VGe2I6 (C2/m) was studied in LDA, where its harmonic average of the effective mass of holes over crystal directions equals 1.129 m0 and its maximum site-projected spin moment equals 3.105 Bohr magnetons.
1T-NbTe2 (P-3m1, No. 164) (at 0.5 gigapascals) was studied in optB86b-vdW, where its V/N equals 26.1 Å3/atom. In the lab, NbTe2 (C2/m) at ambient pressure shows a volume of 26.20 Å³/atom (diffraction).
Within LDA, InPS4 (I-4, No. 82) (+1.5% strain applied along the [001] axis) is found to have an E_strained − E_unstrained of 0.240 meV/atom and a uniaxial stress (tension positive) of 0.247 GPa.
NiAs-type AlP (P6_3/mmc, No. 194) was studied in LDA, where its density of states within about 0.2 eV of the Fermi energy equals 0.180 states/eV per atom and its avg. Fermi velocity vF equals 5.826 10⁵ m/s.